BaCaO6Zr2 (space group P4/mmm) | rigid-ion Morse (force field) | V/N 14.4 A^3/atom
OSn (space group Cmc21) | rev-vdW-DF2 | cell parameter a 4.600 Å | b-axis lattice constant 5.157 Å | c 12.13 Å | crystallographic density Dx 6.220 g/cc | nearest-neighbor distance averaged over all atoms 2.162 Å | minimum distance from Sn to any other atom 2.162 Å [expt.: a = 5, b = 5.72, c = 11.12 Å (diffraction, on the paper's own axes); OSn (romarchite, P4/nmm): density 6.398 g/cm³ (X-ray density)]